Simulation summary

We ran r²SCAN+rVV10 on BiSnMgLa (space group No. 47) and found that its mean atomic volume is 28 Å3/atom.
We ran DFT-r2SCAN on AlPd₇ (space group No. 225) and found that its mean atomic volume is 15 Å3/atom.
When Sn₂AgCa₃ (space group No. 62) is calculated with DFT-r2SCAN, the mean atomic volume is 28 Å3/atom.
When Ag₃KRb₄F₁₂ (space group No. 139) is calculated with DFT-r2SCAN, the mean atomic volume is 18 Å3/atom.
We ran r²SCAN+rVV10 on Fr₅HF₄ (space group No. 87) and found that its mean atomic volume is 29 Å3/atom.
When Cr₄LaSe₈ (space group No. 166) is calculated with DFT-r2SCAN, the mean atomic volume is 25 Å3/atom.
When PtPdTi₄ (space group No. 123) is calculated with DFT-r2SCAN, the mean atomic volume is 16 Å3/atom.
Measurements on (C12H14N2)Br2 (P-1) find a volume of 11.08 Å³/atom (298 K, diffraction). When (C₁₂H₁₄N₂)Br₂ (space group No. 2) is calculated with r²SCAN+rVV10, the mean atomic volume is 10 Å3/atom.
We ran DFT-r2SCAN on Li2BiWO6 (space group R3) and found that its mean atomic volume is 11 Å3/atom.
We ran DFT-r2SCAN on Au₂NbMg (space group No. 123) and found that its mean atomic volume is 17 Å3/atom.
We ran DFT-r2SCAN on MnAuSe4 (space group P2/m) and found that its mean atomic volume is 23 Å3/atom.
We ran r²SCAN+rVV10 on InLa₄SbN (space group No. 63) and found that its mean atomic volume is 30 Å3/atom.
We ran r²SCAN+rVV10 on SnPb₂BaS₄ (space group No. 74) and found that its mean atomic volume is 27 Å3/atom.
As measured, FeSeCl7 (P1) has a volume of 27.82 Å³/atom (diffraction). We ran r²SCAN+U+rVV10 on FeSeCl₇ (space group No. 1) and found that its mean atomic volume is 27 Å3/atom.
When Bi₂Pt₇PdAs₂ (space group No. 139) is calculated with DFT-r2SCAN, the mean atomic volume is 20 Å3/atom.
We ran r²SCAN+U+rVV10 on TiHgCl₃ (space group No. 2) and found that its mean atomic volume is 29 Å3/atom.
We ran r²SCAN+rVV10 on C₁₅H₁₄N₄O₄ (space group No. 2) and found that its mean atomic volume is 9 Å3/atom.
We ran DFT-r2SCAN on ZrRuAl5 (space group P4/mmm) and found that its mean atomic volume is 17 Å3/atom.
We ran DFT-r2SCAN on MoVNaO₆ (space group No. 8) and found that its mean atomic volume is 13 Å3/atom.
We ran DFT-r2SCAN on InRh₇ (space group No. 225) and found that its mean atomic volume is 14 Å3/atom.
When ZnNi₈Ge₂ (space group No. 71) is calculated with DFT-r2SCAN, the mean atomic volume is 12 Å3/atom.
We ran r²SCAN+U on molybdenum(III) metaphosphate (space group No. 9) and found that its mean atomic volume is 13 Å3/atom.
We ran DFT-r2SCAN on Y12Fe6Ga (space group Im-3) and found that its mean atomic volume is 25 Å3/atom.
We ran DFT-r2SCAN on Ta2Mo (space group P4/mmm) and found that its mean atomic volume is 17 Å3/atom.
When Zn₃Cr₄Ta₂N₃ (space group No. 15) is calculated with DFT-r2SCAN, the mean atomic volume is 12 Å3/atom.
We ran DFT-r2SCAN on In₂BeS₄ (space group No. 121) and found that its mean atomic volume is 23 Å3/atom.
When SnAu₃Sb₃ (space group No. 2) is calculated with r²SCAN+rVV10, the mean atomic volume is 25 Å3/atom.
We ran DFT-r2SCAN on Ni₆La₃Sb₅ (space group No. 59) and found that its mean atomic volume is 20 Å3/atom.
We ran r²SCAN+rVV10 on Y₂SeI₂ (space group No. 166) and found that its mean atomic volume is 31 Å3/atom.
We ran DFT-r2SCAN on AuCu₂Ca₆ (space group No. 71) and found that its mean atomic volume is 29 Å3/atom.
We ran DFT-r2SCAN on BaPt4Ga2 (space group P42/mnm) and found that its mean atomic volume is 18 Å3/atom.
When ZnCu₄Zr (space group No. 216) is calculated with DFT-r2SCAN, the mean atomic volume is 14 Å3/atom.